crystal; space group; case; lab value; functional; remark; result
NdSbTe; P4/nmm; -; -; PBEsol, at 300 K with vibrations; -; mean atomic volume at room temperature from the PBEsol functional with lattice vibrations 29.13 Å³ per atom
Ni3La2; Cmce; -; volume = 19.68 Å³/atom (diffraction); r²SCAN; -; V/N 18.9 Å³ per atom
S2Br2; Aea2; -; -; a fit to the RPA's screening (on r²SCAN's bands); -; screening wavenumber 1.19 Å⁻¹
Mn3CuAg; P4/nmm; -; -; r²SCAN; -; root mean square Fermi velocity 4.17 10⁵ m/s
ZnNa2K2Sb2; R-3m; element: Zn; -; r²SCAN+rVV10; -; "electric field gradient V_zz at the Zn site -14.41 10²¹ V/m²; zinc quadrupole asymmetry parameter 0.00; ⁶⁷Zn quadrupolar coupling constant (C_Q) 42.51 MHz; highest zero-field nuclear quadrupole resonance (NQR) frequency of Zn-67 12.75 MHz"
Be8Sc3P8; P-3m1; -; -; phonons alone in PBEsol, at 300 K; -; electron mean free path λ (300 K) 10.3 nm
Al4Ba; I4/mmm; -; density = 3.54 g/cm³ (X-ray density); PBEsol; -; "mass per unit volume 3.55 g/cm^3; electronic DOS g(E_F) 0.26 per eV per atom"
TiCa4N4; P-1; -; -; HSE06; -; calculated bandgap 2.48 eV
Bi2NdNa3; P-3m1; -; -; PBEsol, Reuss's bound at 300 K; -; Reuss lower bound on the bulk modulus at room temperature from GGA-PBEsol 29 GPa
YLuS3; Pnma; -; -; r²SCAN; -; V/N 21.0 Å³ per atom
Al2YbS4; Cccm; temperature: 300; -; r²SCAN; -; "largest principal value of the r2SCAN BTE lattice thermal conductivity tensor at room temperature 5.66 W/mK; lowest directional κ_L at room temperature (r2SCAN, phonon BTE) 1.55 W/mK; κ_L,max/κ_L,min at room temperature (r2SCAN, BTE) 3.65; isotopically pure average lattice thermal conductivity at room temperature (r2SCAN, BTE) 2.95 W/mK; mean relative phonon linewidth at room temperature (BTE, r2SCAN) 2.4 %; proportion of κ_L due to wave-like phonon tunnelling at room temperature (Boltzmann equation, r2SCAN) 6 %"
AlPd2Sr2; Fdd2; -; -; r²SCAN; -; "mass per unit volume 5.59 g/cm^3; energy above the convex hull of competing phases -23 meV per atom; cohesive energy 3.76 eV atom⁻¹; electronic DOS g(E_F) 0.54 per eV per atom"
InBiRb2Br6; I4/m; -; -; TASK; -; calculated TASK lowest direct band gap minus fundamental band gap 0.00 eV
RbZrCl5; C2/m; -; -; r²SCAN+rVV10; without LO-TO splitting; highest-frequency Γ mode without LO–TO splitting 337 1/cm
InHg; P-6m2; -; -; r²SCAN; -; net magnetization 0.00 μB per atom
GaF; P4/nmm; -; -; r²SCAN+rVV10; -; "mass per unit volume 4.86 g/cm^3; energy above the convex hull of competing phases 314 meV per atom; cohesive energy 3.61 eV atom⁻¹; electronic DOS g(E_F) 0.05 per eV per atom"
ThMgNi4; F-43m; -; -; r²SCAN; -; "mass per unit volume 9.33 g/cm^3; energy above the convex hull of competing phases -27 meV per atom; cohesive energy 4.73 eV atom⁻¹; electronic DOS g(E_F) 0.36 per eV per atom"
KZn4P3; R-3m; -; -; r²SCAN; -; ΔE_f -0.41 eV atom⁻¹
Nb2SrK2O7; I4/mmm; -; -; HSE06; -; calculated bandgap 2.95 eV
Li5Al3Si2P2; P-4m2; carriers: holes; -; a calculation of masses (PBEsol's bands fitted to HSE06's, with spin-orbit coupling); -; "⟨m_h*⟩ (HSE06) 0.38 mₑ; m_h* in the lightest direction (HSE06) 0.32 mₑ; m_h* in the heaviest direction (HSE06) 0.61 mₑ; density of states effective mass of holes calculated with the HSE06 hybrid functional 0.79 mₑ; assured hole density-of-states effective mass (HSE06) 0.79 mₑ; valence band complexity factor N_v*K* from HSE06 3"
ZrVO7P; R-3; -; -; r²SCAN; without LO-TO splitting; highest-frequency Γ mode without LO–TO splitting 1220 1/cm
half-Heusler BiMgLi; -; -; band gap = 0.4 eV (antifluorite type); HSE06; -; calculated bandgap 1.09 eV
IrAs2; Fm-3m; -; -; r²SCAN; -; ΔE_f -0.19 eV atom⁻¹
GaMgGeN3; Cc; -; -; HSE06; -; calculated bandgap 3.81 eV
Cd3La; Fm-3m; -; -; isotropic Eliashberg theory in r²SCAN; -; r2SCAN-based critical temperature within the isotropic Migdal–Eliashberg formalism 0.2 K
Ag4Mg2BaGe2; P4/mmm; -; -; PBEsol; -; net magnetization 0.00 μB per atom
Ca3PN; R-3c; -; -; r²SCAN+rVV10; -; net magnetization 0.00 μB per atom
AgLuSe2; P-3m1; -; -; r²SCAN+rVV10; -; ΔE_f -1.35 eV atom⁻¹
RhRuAs2; Pmn21; -; -; PBEsol with the coupling to phonons; -; linear specific heat coefficient 3.59 mJ/(mol K²)
Mg2K3Cl7; I4/mmm; -; -; r²SCAN+rVV10; -; "lowest zone-center optical phonon frequency 47 1/cm; max. Gamma-point phonon frequency (incl. LO/TO splitting) 363 1/cm; average frequency of the IR-active modes 87 1/cm"
Na3SbO3; I-43m; -; -; r²SCAN, averaged at 300 K; -; average effective mass of holes 6.62 mₑ
tetragonal perovskite TaSrO2N; -; -; -; HSE06; -; V/N 12.9 Å³ per atom